DFT results

PBE run on rhombohedral RhCu [R-3m, no. 166], 1 + 1 superlattice finished: calculated band gap = 0.00 eV
PET-OMat-S (machine-learned potential) run on trigonal Cu₂Ni₂RhCo [P3m1, no. 156], 1 + 1 superlattice finished: volume = 11.9 Å³/atom
MACE-MPA-0 (machine-learned potential) run on orthorhombic Zn₄ThLa [Pmma, no. 51], 2 + 2 superlattice finished: shear modulus (Hill average) = 28.57 GPa, Young's modulus (Hill average) = 72.52 GPa, Poisson's ratio (Hill average) = 0.269, longitudinal speed of sound in a polycrystal = 3.380 km/s, transverse speed of sound in a polycrystal = 1.899 km/s, elastic Debye temperature = 224.2 K
r2SCAN+rVV10 run on monoclinic Sn₂CuAu₃Sb₂ [P2, no. 3], 2 + 2 superlattice (remark: doubtful: it includes the strain energy of another functional's geometry) finished: formation energy = -0.05 eV/atom
PBEsol run on monoclinic BiNb₃TaAsP₂ [Pm, no. 6], 2 + 2 superlattice finished: calculated band gap = 0.00 eV
PBEsol run on trigonal GaAlPAs [P3m1, no. 156], 3 + 3 superlattice finished: volume = 21.5 Å³/atom
PET-OMat-S (machine-learned potential) run on orthorhombic Al₄NiRhRu₂ [Pmm2, no. 25] finished: formation energy = -0.80 eV/atom
PBE+D3(BJ) run on zirconium nitride bromide, two-dimensional (2D) nanosheet finished: ionization potential = 6.27 eV
PBE run on Y4AlInN6 [Pmmm], 1 + 1 superlattice finished: volume = 13.6 Å³/atom
PBE+D3(BJ) run on gallium(II) sulfide, two-dimensional (2D) nanosheet, two layers, turned 180°, S over S finished: ionization potential = 6.09 eV
PBEsol run on zircon-type BNbO₄ finished: volume = 8.8 Å³/atom [expt.: volume 8.81 Å³/atom (diffraction)]
r2SCAN+rVV10 run on tungsten disulfide, two-dimensional (2D) nanosheet, two layers, parallel, S over S finished: calculated smallest direct gap = 1.958 eV